DFT results

Q: What does GGA-PBE give for TaTiMoP₃ [P3m1]?
A: The enthalpy of formation is -0.89 eV atom⁻¹.

Q: What does LDA give for bcc barium (uniaxial strain ∥ [111]: +2.4%, transverse dimensions constant)?
A: The ρλ perpendicular to the c-axis is 21.92 10⁻¹⁶ Ω m², the out-of-plane (c-axis) ρλ product is 21.66 10⁻¹⁶ Ω m², the strain energy E_s is 3.417 meV per atom and the tension-positive uniaxial stress is 0.873 GPa.

Q: What does GGA-PBEsol give for B3 aluminum phosphide (1.5 GPa)?
A: The calculated electronic band gap is 1.41 eV.
When AlP (cubic, F-43m) at ambient pressure is measured, the band gap is 2.42 eV.

Task: estimate the GW (G₀W₀@PBE) result for rutile SnO2 [P42/mnm].
Answer: calculated electronic band gap 2.18 eV
When it is measured, the band gap is 3.5 eV (approximate).

Q: What does LDA give for MoNb₂N₃ [P-6m2]?
A: The density of states within about 0.2 eV of the Fermi energy is 0.376 states/eV per atom.

Q: What does GGA-PBEsol give for AlPN₂ [P-4m2] (fixed AlBN₂ cell)?
A: The density of states within about 0.2 eV of the Fermi energy is 0.341 states/eV per atom.

Q: What does r2SCAN+D3(BJ)+SOC give for VNb₂CN₂ [I4/mmm]?
A: The density of states within about 0.2 eV of the Fermi energy is 0.480 states/eV per atom.

Task: estimate the PET-MAD-S 1.6 (machine-learned potential) result for 3C-silicon carbide [F-43m] (5 GPa).
Answer: cell volume per atom 10.1 Å³/atom
In the lab, SiC (F-43m) at ambient pressure shows a volume of 10.35 Å³/atom (diffraction).

Task: estimate the GGA-PBEsol result for ScAg₂Al [Fm-3m].
Answer: bulk modulus B 107 GPa

Task: estimate the PET-OMat-S (machine-learned potential) result for VMoN2 [Imm2].
Answer: lowest ω_opt(Γ) (< 0 if imaginary) 287.6 1/cm

Q: What does r²SCAN give for Ti₂HfCN₂ [I4/mmm]?
A: The ρλ perpendicular to the c-axis is 8.762 10⁻¹⁶ Ω m², the out-of-plane (c-axis) ρλ product is 8.068 10⁻¹⁶ Ω m², the polycrystalline Poisson's ratio ν (Hill average) is 0.206, the longitudinal sound velocity v_l (polycrystalline) is 8.039 km s⁻¹, the transverse elastic wave velocity in the polycrystal is 4.893 km s⁻¹ and the Debye temperature from elastic constants is 733.5 K.

Q: What does GGA-PBEsol give for cubic perovskite CsCdBr3 [Pm-3m]?
A: The cell volume per atom is 33.0 Å³/atom.
In the lab, CsCdBr3 (Pm-3m) shows a volume of 30.28 Å³/atom (diffraction).

Task: estimate the GGA-PBE result for YPd2Si2 [I4/mmm].
Answer: enthalpy of formation -0.93 eV atom⁻¹

Task: estimate the LDA result for ZnTe [F-43m] (at 4.5 GPa).
Answer: calculated electronic band gap 1.69 eV
When ZnTe (F-43m) at ambient pressure is measured, the band gap is 2.3 eV (300 K).

Q: What does GGA-PBEsol give for hexagonal La2O2S [P-3m1] (+4.5% biaxial strain in the (0001) plane)?
A: The unit-cell parameter a is 4.196 angstrom, the cell parameter along the c axis is 6.599 angstrom, the density is 5.641 g/cm^3, the mean NN distance is 2.457 angstrom, the shortest center-to-vertex distance in the La coordination polyhedron is 2.310 angstrom and the distance from La to its farthest first-shell neighbor is 2.496 angstrom.
Measurements on unstrained La2O2S (P-3m1) find a density of 5.77 g/cm³. Measurements on unstrained La2O2S (hexagonal, P-3m1) find a = 4.04 Å.

Task: estimate the r²SCAN result for C15 ZrMo2 [Fd-3m].
Answer: density of states within about 0.2 eV of the Fermi energy 0.518 states/eV per atom